According to PET-OMAD-S (machine-learned potential), ordered Sc0.8Al0.2N (R-3m, rhombohedral) ((0001) in-plane biaxial strain of +2.4%) has a mean atomic volume of 11.0 Å3/atom. At the Stillinger-Weber (force field) level, Cd4Zn2Se3Te3 (Cm) shows a mean atomic volume of 28.9 Å3/atom. According to PET-OMat-S+D3(BJ) (machine-learned potential), wolframite-type MgWO4 ((100) in-plane biaxial strain of +0.8%) has a mean atomic volume of 11.3 Å3/atom. As measured, unstrained MgWO4 (P2/c) has a volume of 10.98 Å³/atom (diffraction). According to GGA-PBE, ZnFe2Se4 (Fd-3m) (spins ferromagnetic) has a mean atomic volume of 19.1 Å3/atom. At the MACE-MPA-0 (machine-learned potential) level, W5Nb (Cmmm) shows a mean atomic volume of 16.4 Å3/atom. At the CHGNet 0.3.0 (machine-learned potential) level, MnCoFe6 (Pmm2, orthorhombic) (P = 16 GPa) shows a mean atomic volume of 9.7 Å3/atom. At the GGA-PBEsol level, RbKSn2O3 (R-3m) (+0.5% biaxial strain in the (0001) plane) shows a mean atomic volume of 22.2 Å3/atom. According to GGA-PBEsol, WTeMoO9 (P-3m1) (P-3m1 order with 100% unlike pairs) has a mean atomic volume of 13.5 Å3/atom. According to PBE+U, SrLa2MnO5 (I4/mcm) has a mean atomic volume of 15.6 Å3/atom. At the LDA level, CsCl-type YIr shows a mean atomic volume of 18.8 Å3/atom. As measured, it has a volume of 19.65 Å³/atom (diffraction). According to r²SCAN, fluorite CdF2 (Fm-3m, cubic) has a mean atomic volume of 13.1 Å3/atom. When it is measured, the volume is 13.03 Å³/atom (diffraction). At the LDA level, NbSn2 (Fddd) (-0.5% uniaxial strain along [010]) shows a mean atomic volume of 21.4 Å3/atom. As measured, unstrained NbSn2 (Fddd) has a volume of 22.12 Å³/atom (diffraction). At the GGA-PBEsol level, SrBaHf2O6 (P4/mmm) shows a mean atomic volume of 14.1 Å3/atom. At the GGA-PBE level, MnFeNi2P2 (Pmn21, orthorhombic) shows a mean atomic volume of 11.1 Å3/atom. At the GGA-PBEsol level, In2GaAs3 (I-4m2, tetragonal) ((001) in-plane biaxial strain of +1.2%) shows a mean atomic volume of 26.6 Å3/atom. According to GGA-PBE, V3NiC3 (Cmcm) has a mean atomic volume of 8.7 Å3/atom. According to PBE+D3(BJ), SbVS4 (P3m1, trigonal) ((0001) in-plane biaxial strain of -3%) has a mean atomic volume of 19.0 Å3/atom. According to r2SCAN+D3(BJ), ordered W0.75Mo0.25STe (Pm, monoclinic) (under uniaxial strain of +2% in the [010] direction) has a mean atomic volume of 22.4 Å3/atom. At the PET-MAD-S 1.6 (machine-learned potential) level, YSc2AlN4 (C2/m) shows a mean atomic volume of 11.5 Å3/atom. At the WC level, GeSiO4 (P63) (at 6 GPa) shows a mean atomic volume of 14.9 Å3/atom. According to GGA-PBE, YInN2 (P4/mmm, tetragonal) has a mean atomic volume of 14.0 Å3/atom. At the EAM (force field) level, Mo2Co (Fm-3m, cubic) (P = 2.5 GPa) (remark: not the ground state) shows a mean atomic volume of 16.9 Å3/atom. According to GGA-PBEsol, Y2HfGeO7 (Cm, monoclinic) (under uniaxial strain of +1.6% in the [010] direction) has a mean atomic volume of 15.0 Å3/atom. According to GGA-PBE, EuNi2As2 (I4/mmm, tetragonal) ((001) in-plane biaxial strain of -1.6%) has a mean atomic volume of 16.9 Å3/atom. At the PET-OMAD-S (machine-learned potential) level, In3Ga2BN6 (P3m1, trigonal) (P = 7.5 GPa) shows a mean atomic volume of 12.0 Å3/atom. At the GGA-PBEsol level, LiMg7 (P-6m2, hexagonal) ((0001) in-plane biaxial strain of +1%) shows a mean atomic volume of 22.4 Å3/atom. At the GGA-PBEsol level, ordered In0.25Al0.5Ga0.25P0.25As0.75 (Pm, monoclinic) shows a mean atomic volume of 23.3 Å3/atom. At the MACE-MPA-0+D3(BJ) (machine-learned potential) level, HfSSe (P2/m, monoclinic) ((100) in-plane biaxial strain of +1.5%) shows a mean atomic volume of 23.2 Å3/atom. At the PET-MAD-S 1.6 (machine-learned potential) level, Cs2LiYCl6 (I4/mmm, tetragonal) shows a mean atomic volume of 28.9 Å3/atom. In experiments on Cs2LiYCl6 (Fm-3m), the volume is 28.82 Å³/atom (diffraction). According to GGA-PBEsol, Hf2Ta (P-3m1, trigonal) has a mean atomic volume of 20.6 Å3/atom. At the GGA-PBEsol level, HfZr2S6 (P-3m1, trigonal) ((0001) in-plane biaxial strain of -3%) shows a mean atomic volume of 18.6 Å3/atom. At the r²SCAN level, fcc Pd (P = 1.5 GPa) shows a mean atomic volume of 14.8 Å3/atom. Measurements on Pd (Fm-3m) at ambient pressure find a volume of 14.75 Å³/atom (diffraction).